Calculations on YZrC2 (P4/mmm) with r2SCAN+D3(BJ) yield a formation energy of -0.56 eV/atom.
Calculations on Sr2TeI2 (P-3m1) with rVV10 yield a formation energy of -1.94 eV/atom.
With PET-MAD-S 1.6+D3(BJ) (machine-learned potential), we obtain for In4GaAl3As8 (I-4m2) a formation energy of -0.45 eV/atom.
Calculations on MgCdF4 (I41md) with optB86b-vdW (remark: doubtful: it includes the strain energy of another functional's geometry) yield a formation energy of -2.96 eV/atom.
With r²SCAN, we obtain for MgCuAs (P63/mmc) a formation energy of -0.36 eV/atom.
Calculations on ScZrRuRh (F-43m) with revTPSS yield a formation energy of -0.77 eV/atom.
With RPA@r2SCAN, we obtain for ZnAl2GeN4 (Pm) a formation energy of -0.92 eV/atom.
Calculations on CaHfIrAl (F-43m) with r²SCAN yield a formation energy of -0.52 eV/atom.
With GGA-PBEsol, we obtain for Pt3In (Cmmm) a formation energy of -0.29 eV/atom.
Calculations on GaGeSb (R-3m) with r²SCAN yield a formation energy of -0.06 eV/atom.
Calculations on Sc2AgAl (Cmcm) with PET-OMat-S (machine-learned potential) yield a formation energy of -0.37 eV/atom.
With r²SCAN, we obtain for Zn4Bi2IBr (I-4) a formation energy of -0.24 eV/atom.
With SCAN, we obtain for vanadium aluminum carbide (R3m) a formation energy of -0.59 eV/atom. Experimentally, V2AlC (P63/mmc) has a formation enthalpy of -188 kJ/mol (give or take 0.037, at 298 K, from a reaction's equilibrium temperature).
With MS1, we obtain for MgHfN2 (R-3m) a formation energy of -1.51 eV/atom.
Calculations on BaAuGaGe2 (I-4m2) with GGA-PBEsol yield a formation energy of -0.50 eV/atom.
With HSE, we obtain for Mg4LaCd (P4/mmm) a formation energy of -0.10 eV/atom.
With TM, we obtain for Ba2As2O7 (Imma) (remark: doubtful: it includes the strain energy of another functional's geometry) a formation energy of -1.90 eV/atom.
With SCAN, we obtain for Po3SeS5 (P1) (remark: doubtful: it includes the strain energy of another functional's geometry) a formation energy of 0.06 eV/atom.
Calculations on CaPtSn (P4/nmm) with HSE yield a formation energy of -0.82 eV/atom.
With r²SCAN, we obtain for Ca2Rh3Co2B4 (Fmmm) a formation energy of -0.53 eV/atom.
Calculations on PdAuO2 (R-3m) with r²SCAN yield a formation energy of 0.10 eV/atom.
With r²SCAN, we obtain for CdAlInSeTe3 (P1) a formation energy of -0.62 eV/atom.
Calculations on WV2C2 (R-3m) with GGA-PBEsol yield a formation energy of -0.31 eV/atom.
Calculations on MgYAu2Cd2 (P-3m1) with GGA-PBEsol yield a formation energy of -0.50 eV/atom.